Computed values

- GaAl₆NAs₆ (Cm), [100] axis strained uniaxially by +1.2%: PBEsol average volume per atom 21 A^3/atom
- CsCuBr₃ (I4/mmm): PBEsol average volume per atom 29 A^3/atom; vs experimental value: CsCuBr3 (C2221): volume 30.98 Å³/atom (diffraction)
- Ta₂Ir₅Co (Amm2), (001) biaxial strain, ε = +1%: r2SCAN longest Co–neighbour distance in the first coordination sphere 2.797 Å, strain along the (001) plane normal -0.660 %
- Nb4TeS7 (P3m1): SCAN+rVV10 calculated band gap 0.0 eV
- WPdNi₂Ge₂ (P4mm): r2SCAN unit-cell parameter a 3.614 Å, lattice parameter c 6.228 Å, crystal density 11.29 g/cc, mean distance to the closest neighbouring atom 2.421 Å, shortest center-to-vertex distance in the Ni coordination polyhedron 2.372 Å, longest Ni–neighbour distance in the first coordination sphere 2.868 Å
- Zr₂AgAuIn₄ (Amm2): SOGGA DOS within ~0.2 eV of EF 0.475 states/eV per atom
- CSe₂ (R3̄c): r²SCAN+rVV10 effective mass of electrons 2.06 m_0
- Ca₂ScRuO₆ (C2/m): HSE06 magnetization M 0.3 μ_B/atom